Computed values

At the rigid-ion Morse (force field) level, delafossite CuScO2 [R-3m] shows a volume per atom of 13 Å³ per atom. As measured, it has a volume of 12.75 Å³/atom (diffraction). At the DFT (LDA) level, orthorhombic GeNiTi [No. 62] shows a volume per atom of 13 Å³ per atom. At the r2SCAN+D3(BJ) level, rhombohedral PdPtSTe [No. 160] shows a volume per atom of 20 Å³ per atom. At the DFT-r2SCAN level, tetragonal LiO₂Sc [No. 92] shows a volume per atom of 13 Å³ per atom. According to DFT-PBEsol, cubic Au₃W [No. 225] has a volume per atom of 17 Å³ per atom. According to DFT-PBEsol, hexagonal AgBa₃N [No. 194] has a volume per atom of 32 Å³ per atom. According to DFT-PBE, cubic Al [No. 225] has a volume per atom of 16 Å³ per atom. Experimentally, Al (Fm-3m) has a volume of 16.60 Å³/atom (diffraction). According to MACE-MPA-0 (machine-learned potential), monoclinic PtS₃Se₃Sn₃Te₂ [No. 6] (remark: doubtful: it relaxed to a cell whose proportions differ from the given one's by over 8%) has a volume per atom of 29 Å³ per atom. At the DFT-r2SCAN level, cubic ordered Sn₀.₅Si₀.₅ [No. 216] shows a volume per atom of 27 Å³ per atom. At the SevenNet-l3i5 (machine-learned potential) level, rhombohedral ordered In₀.₄Ga₀.₆As [No. 160] shows a volume per atom of 26 Å³ per atom. At the DFT-r2SCAN level, L10 AuPd shows a volume per atom of 16 Å³ per atom. At the DFT-PBE level, PbCdSTe [Cm] shows a volume per atom of 28 Å³ per atom. According to SevenNet-l3i5 (machine-learned potential), Au2AlGa3 [Pn-3m] has a volume per atom of 20 Å³ per atom. At the PET-OMAD-S (machine-learned potential) level, PdAl2 [Fm-3m] shows a volume per atom of 17 Å³ per atom. At the SevenNet-l3i5 (machine-learned potential) level, monoclinic Ge₂Hf₃N₈Si [No. 12] shows a volume per atom of 12 Å³ per atom. According to DFT-PBEsol, CsRbSBr3I3 [R3m] has a volume per atom of 35 Å³ per atom.